Calculations on a neutral native oxygen interstitial (O(i)) in OsPbBaO6 (space group #149) (supercell size: 27 atoms, reference: pure elements) with PBEsol (remark: doubtful) yield a formation energy of 0.63 eV.
With LDA, we obtain for a neutral vacancy on the selenium sublattice (VSe) in ordered PbS0.75Se0.25 (space group #42) (32-atom host supercell) a calculated gap between filled and empty levels of 0.000 eV.
Calculations on Zr2CoNiSb2 (space group I-42d) with LDA (remark: doubtful: it includes the strain energy of another functional's geometry) yield a formation energy of -0.71 eV/atom.
Calculations on neutral antisite palladium on the vanadium sublattice (Pd(V)) in CuPdV2 (space group #123) (supercell size: 32 atoms, reference: pure elements) with MACE-MPA-0 (machine-learned potential) yield a formation energy of -0.15 eV.
With LDA, we obtain for Bi2LaSb2 (space group #63) a density of states within about 0.2 eV of the Fermi level of 0.504 states/eV per atom.
Calculations on tellurium incorporated on the selenium sublattice (TeSe) in Cd6S5Se (space group #10) (1 of 4 replaced) with PET-OMat-S+D3(BJ) (machine-learned potential) yield a substitution energy of 0.76 eV.
With LDA, we obtain for the (11-20) surface of Ti4SnN2O (space group P-6m2) (6.1 Å film) a work function of 3.74 eV.
Calculations on a neutral vacancy on the oxygen sublattice (VO) (site 1 of 3) in NiSe2O5 (space group #15) (32-atom host supercell) with PBEsol yield a net spin moment of the cell of 0.000 μB and a largest spin moment on one atom of 1.535 μB.
In experiments on undoped TiSn2O4 (P42/mbc), the band gap is 1.5 eV (powder, surface photovoltage spectroscopy). Calculations on germanium incorporated on the tin sublattice (GeSn) in TiSn2O4 (space group #135) (1 of 8 replaced) with SG4 yield a calculated widest gap near the Fermi level of 0.652 eV and a calculated gap between filled and empty levels of 0.652 eV.
Calculations on the (100) surface of Ba2PbF6 (space group Immm) (6.4 Å film) with HSE06 yield a calculated band gap of 6.04 eV.
With PBEsol, we obtain for the NiHfSi2 (100) surface (space group #129) (14.6-Å-thick slab) a surface energy of 2.18 J/m2.
With r2SCAN, we obtain for a neutral vacancy on the aluminum sublattice (VAl) in AlGaS2Se (space group #8) (30-atom host supercell) a largest spin moment on one atom of 0.133 μB.
Calculations on tungsten incorporated on the tantalum sublattice (WTa) (15-fold site) in mu-Ni6Ta7 (1 of 28 replaced) with PBEsol yield a density of states within about 0.4 eV of the Fermi level of 0.921 states/eV per atom.
With SOGGA, we obtain for the Be2MgP2 (10-11) surface (space group #164) (14.0-Å-thick slab) a surface energy of 0.72 J/m2.
With PET-OMat-S (machine-learned potential), we obtain for a neutral Se vacancy (next to 3 Mo) in a sheet of NbMo2Se6 (27-atom cell, from the pure elements) a formation energy of 3.12 eV.
Calculations on the CuBaSi (100) surface (space group #129) (4.2-Å-thick slab) with rev-vdW-DF2 yield a work function of 3.59 eV.